Simulation summary

Formula & Space group & System & Functional & Remark & Result & expt. \\
\hline
Hg₂AsI & R3m & point defect Hg_I⁰, 28-site supercell & DFT (r2SCAN) & - & density of states within about 0.4 eV of the Fermi energy 0.203 states/eV per atom & - \\
In₃GaP₄(010) slab & Cm & 4.1 Å thick film & DFT (PBEsol) & - & calculated minimum vertical band gap 1.933 eV & In0.75Ga0.25P (P63mc): band gap = 1.6 eV (nanostructure, 10 K, photoluminescence assigned to band-to-band emission) \\
B2 AlNi & Pm-3m & (110) surface, 10.2 Å film & DFT (PBE) & - & mean nearest-neighbour distance 2.464 Å; z_max − z_min of the slab's atomic positions 8.315 Å; minimum distance between any two atoms 2.420 Å & - \\
MgZnO2 & R-3m & neutral O vacancy, 28-atom cell & DFT (PBE) & - & avg. 1NN radial relaxation around the defect (+ outward, − inward) -0.072 Å; greatest distance moved by any host atom 0.256 Å & - \\
ZrSe₃ & P2₁/m & two-dimensional (2D) nanosheet, 1 monolayer & r2SCAN+D3(BJ) & - & cleaving energy 0.36 J m⁻² & - \\
HfSn3O8 & Pmmm & neutral O vacancy (site 1 of 4), 24-atom cell & HSEsol & - & calculated largest Eg near the Fermi energy 1.644 eV; calculated HOMO-LUMO energy gap ΔEHL 1.644 eV & - \\
InTe & - & point defect V_In⁰ in a sheet, 36-atom supercell, Te-rich conditions & DFT (PBEsol) & - & formation energy 1.42 eV & - \\
PbCdSeS & I-4m2 & - & DFT-LDA & - & volume 23.3 Å³/atom & - \\
CsTlMg₂Cl₆ & P-6m2 & - & PET-OMAD-S (machine-learned potential) & doubtful: the cell and its end members may not have kept one structure & energy relative to the composition-weighted average of CsMgCl₃ and TlMgCl₃ in their P63/mmc forms 4.689 meV/atom & - \\
Ru₄IrCu₃Al₆ & Amm2 & point defect Sn_Al (site 2 of 6), 8.33% Sn substitution & DFT (r2SCAN) & - & unit cell dimension a 3.023 Å; lattice constant b 4.143 Å; lattice constant c 30.01 Å; average distance from the impurity site to the 8 nearest atoms 2.582 Å; relative variation of the volume per atom 2.257 % & - \\
L12 MgAg₃(111) slab & Pm-3m & 9.4 Å thick film & r2SCAN+D4 & doubtful & density of states within about 0.2 eV of the Fermi energy 0.344 states/eV per atom & - \\
PtNi2Cu2Al5 & P3m1 & neutral Ni interstitial, 30-atom cell & DFT-LDA & - & density of states within about 0.4 eV of the Fermi energy 0.328 states/eV per atom & - \\
NbMoS₄ & Cm & two-dimensional (2D) nanosheet, 2-layer & PBE+D3(BJ) & - & WF 6.04 eV & - \\
Zr₃NbN₄ & I4/mmm & - & DFT (r2SCAN) & - & density of states within about 0.4 eV of the Fermi energy 0.393 states/eV per atom & - \\
Cd₄Te₃Se & R3m & point defect V_Cd⁰ (site 1 of 2), -3% biaxial (111) strain, 32-atom supercell, elemental reference states & DFT-LDA & doubtful & formation energy 1.69 eV & - \\
WVS4 & P-6m2 & - & PBE+D3(BJ) & - & E_form -0.98 eV per atom & - \\
WMoTe₄ & C2/m & two-dimensional (2D) nanosheet, 2-layer & rev-vdW-DF2 & - & VBM depth below vacuum 4.97 eV & - \\
Ga₇AlP₂As₆ & R3 & point defect Al_Ga⁰ (site 2 of 3), 32-site supercell, all Δμ = 0 relative to the elemental phases & DFT (PBE) & doubtful: it includes the strain energy of another functional's geometry & formation energy -0.31 eV & - \\
4H-ZnS(11-20) slab & P6₃mc & 3.8 Å thick film & SevenNet-l3i5 (machine-learned potential) & - & specific surface energy 0.33 J m⁻² & - \\
Ti2PtPdSi2 & Pmn21 & (100) surface, 5.7 Å film & RPBE & - & WF 4.33 eV & - \\
MoN₂ & P6₃/mmc & - & SCAN & - & calculated largest Eg near the Fermi energy 1.235 eV; calculated HOMO-LUMO energy gap ΔEHL 1.235 eV & - \\
rutile GeO₂ & - & point defect Hᵢ⁰, 24-atom supercell, Ge-rich conditions & SevenNet-0+D3(BJ) (machine-learned potential) & - & formation energy 0.59 eV & - \\
L10 MnGa(110) slab & P4/mmm & 9.6 Å thick film & DFT (PBE) & - & mean nearest-neighbour distance 2.630 Å; z_max − z_min of the slab's atomic positions 8.088 Å; minimum distance between any two atoms 2.608 Å & - \\
Co₃Ni₂Si₁₀(100) slab & C2/m & 10.9 Å thick film & PET-OMat-S (machine-learned potential) & - & specific surface energy 1.74 J m⁻² & - \\